HSE06 run on Ti3Bi [Pm-3n, cubic] (remark: doubtful: it includes the strain energy of another functional's geometry) finished: ΔHf = -0.1 eV per atom
rVV10 run on RbTaSI4 [C2, monoclinic], on the lattice of RbTaSBr4 finished: lowest q = 0 optical phonon frequency ν_opt (minus sign if imaginary) = 50.82 cm⁻¹
HSE06 run on Pd6CuNiZn4 [I4/mmm, tetragonal] (remark: doubtful: a missing or small moment may come from starting with too little spin, or none) finished: ΔHf = -0.5 eV per atom
DD-r2SCANH run on AgCd2AlS4 [I-42m, tetragonal] finished: calculated smallest direct gap = 3.034 eV
SCAN+rVV10 run on Hf2Ru6B [Fm-3m], on the lattice of Nb2Ru6B finished: calculated energy gap = 0.0 eV
HSE06 run on Y2Ru2Zn [Immm], +3.6% shear strain between [010] and [100] finished: DOS within ~0.2 eV of EF = 0.454 states/eV per atom, total energy per atom referenced to zero strain = 3.514 meV/atom, tangential stress = 1.564 GPa
PET-MAD-S 1.6 (machine-learned potential) run on Ga4AlN3Sb2 [R3m] finished: lowest q = 0 optical phonon frequency ν_opt (minus sign if imaginary) = -38.84 cm⁻¹
r²SCAN run on RbAgMgCl4 [I4mm, tetragonal] finished: calculated energy gap = 3.1 eV
r²SCAN run on MgBeCu2F8 [P-1, triclinic] (remark: doubtful) finished: harmonic mean of the directional hole effective masses = 8.719 mₑ
r²SCAN run on Sc4PS4 [I4/m] finished: atomic volume = 20 Å³/atom
GGA-PBEsol run on zinc-blende CdTe [F-43m], +4.5% uniaxial strain along [110] (remark: doubtful) finished: average lattice thermal conductivity at 300 K = 5.959 W m-1 K-1, lattice thermal conductivity (κxx + κyy + κzz)/3 at 300 K with one isotope per element = 6.080 W m-1 K-1 [measured: unstrained CdTe (zincblende, F-43m): thermal conductivity 0.06 W/(cm K)]
PBEsol+SOC run on SrSn3Se4 [Cmmm] (remark: doubtful: it includes the strain energy of another functional's geometry) finished: ΔHf = -0.8 eV per atom
MS-B86bl run on Ga4AlP2As3 [R3m, rhombohedral] finished: calculated smallest direct gap = 1.302 eV
HSE06 run on Li5AuCu4 [Cmmm] finished: DOS within ~0.2 eV of EF = 0.258 states/eV per atom
r2SCAN+rVV10 run on SrRhSb [P63/mmc, hexagonal] finished: ΔHf = -0.8 eV per atom
RPA@r2SCAN run on Rh2AuZn3 [Cmmm, orthorhombic] finished: ΔHf = -0.4 eV per atom
SCAN+rVV10 run on ordered Sn1.5Ge1.5Pb [R3m, rhombohedral] (remark: doubtful: it includes the strain energy of another functional's geometry) finished: ΔHf = 0.1 eV per atom
PET-OMat-S (machine-learned potential) run on GaAl3BAs5 [R3m, rhombohedral] finished: ΔHf = -0.2 eV per atom
HSE06 run on FeHCl6 [C2/m, monoclinic], at 2 GPa finished: magnetization M = 0.0 μ_B/atom
SevenNet-l3i5 (machine-learned potential) run on Zn3AgAl2 [Pm, monoclinic] (remark: doubtful: it relaxed to a cell whose proportions differ from the given one's by over 8%) finished: highest zone-center phonon frequency of the computed cell = 261.9 cm⁻¹, formation energy referenced to the Cmcm phases of Ag2Al and Zn2Al = -7.047 meV/atom
HSE06 run on AgInTe2O8 [C2/m, monoclinic], -1.5% biaxial strain in the (001) plane finished: calculated energy gap = 2.0 eV
CAM-B3LYP run on lanthanum sulfofluoride (LaSF) [R-3m, rhombohedral] finished: calculated energy gap = 6.7 eV [measured: LaSF (P4/nmm): band gap 2.8 eV (optical absorption edge)]
PET-OMat-S (machine-learned potential) run on HfCuSi2 [P4/nmm], -2.4% biaxial strain in the (001) plane (remark: without LO-TO splitting) finished: highest phonon wavenumber at q = 0 (without LO–TO splitting) = 361 cm⁻¹
GGA-PBEsol run on YIn [Pm-3m, cubic], on the lattice of YAg finished: calculated energy gap = 0.0 eV